AuGeNbO5 in Pca21, No. 29 | r2SCAN meta-GGA | volume 11.5 Å³ per atom
AlZn2LiTe4 in I-42m, No. 121 | r²SCAN+rVV10 | volume 28.7 Å³ per atom
NiGa2ZrN4 in Pmmm | r2SCAN meta-GGA | volume 12.5 Å³ per atom
Mn2Ir in P4/mmm | r2SCAN meta-GGA | volume 13.9 Å³ per atom
Pd12GeSi5 in P-62m | DFT (PBEsol) | volume 14.0 Å³ per atom
Zr2Ca3O4 in P-3m1, No. 164 | r2SCAN meta-GGA | volume 14.4 Å³ per atom
TaRuO5 in P4/nmm, No. 129 | r²SCAN+rVV10 | volume 14.4 Å³ per atom
Ta2Se in P4/nmm, No. 129, spin-unpolarized | r²SCAN+rVV10 | volume 18.9 Å³ per atom; vs lab value: Ta2Se (P4/nmm): volume 18.67 Å³/atom (diffraction)
WTiO4 in P21, No. 4 | r2SCAN meta-GGA | volume 10.8 Å³ per atom
Cu2Ni2O5 in C2/m | r²SCAN+U | volume 9.7 Å³ per atom
HfP2Se6 in P-31c, No. 163 | r²SCAN+rVV10 | volume 27.1 Å³ per atom
VNbSrO6 in P21/c, No. 14 | r²SCAN+rVV10 | volume 13.6 Å³ per atom